First-principles data

| Crystal | Space group | System | Theory | Remark | Result | lab value |
|---|---|---|---|---|---|---|
| tetragonal ZrRu2N3 | P4/mmm | - | PBEsol | without LO-TO splitting | ω_max(Γ) 549 1/cm | - |
| BiSbTe2I2 | Pm | - | MS1 | - | calculated band gap E_g 1.11 eV | - |
| orthorhombic BeTe | Cmc21 | - | PBEsol | - | V/N 22.1 Å³ per atom | - |
| trigonal Sr3Cu2Mg2P4 | P-3m1 | - | PBEsol | - | V/N 21.2 Å³ per atom | - |
| Ti2ZnGe3 | Amm2 | -2% biaxial strain in the (100) plane | PET-OMAD-S (machine-learned potential) | without LO-TO splitting | ω_max(Γ) 313 1/cm | - |
| monoclinic GeBiF5 | C2/c | - | LC-ωPBE | - | calculated direct band gap 9.078 eV | - |
| orthorhombic W4MoC5 | Amm2 | - | HSE06 | - | heat of formation -0.21 eV per atom | - |
| tetragonal SiS2 | I-42d | - | PBEsol | - | V/N 21.7 Å³ per atom | volume 21.34 Å³/atom (diffraction) |
| monoclinic In3Ga3Sb2As4 | Cm | - | HSE12 | - | calculated band gap E_g 0.59 eV | - |
| monoclinic Zn5NiO6 | C2/m | shear strain of +4.5% between the [100] and [010] directions | PBEsol | - | lowest optical-branch frequency at the BZ center (negative for an imaginary mode) 129.2 1/cm | - |
| AuAlS2 | C2/c | - | PET-OMat-S (machine-learned potential) | - | G_H 34.94 GPa; E_VRH 90.25 GPa; Poisson's ratio (Hill) 0.292; speed of sound (longitudinal, polycrystalline) 4.393 km s⁻¹; isotropic aggregate V_S 2.382 km s⁻¹; Θ_D (elastic) 294.4 K | - |
| ScPt2Si2 | I4/mmm | - | HSE06 | - | heat of formation -1.03 eV per atom | - |